First-principles data

Task: estimate the LDA result for In3Te4 (R-3m) (+1% biaxial strain in the (0001) plane).
Answer: V/N 30 Å3/atom

Task: estimate the PET-OMAD-S (machine-learned potential) result for VSbO5 (C2/c).
Answer: V/N 15 Å3/atom

Task: estimate the optB88-vdW result for Li2TlRhO4 (P2/m).
Answer: V/N 11 Å3/atom

Measurements on Ba2RuInO6 (P-3m1) find a volume of 14.34 Å³/atom (diffraction).
Q: What does PBEsol give for Ba2RuInO6 (Fm-3m) (remark: not the ground state)?
A: The V/N is 14 Å3/atom.

Task: estimate the r2SCAN result for Ti2Sn3C5 (P3m1).
Answer: V/N 15 Å3/atom

Q: What does MACE-MPA-0 (machine-learned potential) give for Sn2GePb7 (R3m)?
A: The V/N is 39 Å3/atom.

Q: What does SCAN give for ordered Mg1.75Zn0.25Ge (P-43m)?
A: The V/N is 21 Å3/atom.

Q: What does BEEF-vdW give for Hg2Mg3S2Te3 (Imm2)?
A: The V/N is 31 Å3/atom.

Task: estimate the r2SCAN result for W3Fe (R-3m).
Answer: V/N 15 Å3/atom

Q: What does r2SCAN give for SrCaSb2N2 (Pm)?
A: The V/N is 23 Å3/atom.

Q: What does SCAN+rVV10 give for Cs2MgI2Cl2 (I4/mmm) (-0.75% strain applied along the [100] axis)?
A: The V/N is 36 Å3/atom.

Q: What does r2SCAN give for Hf2AlC (R-3m)?
A: The V/N is 17 Å3/atom.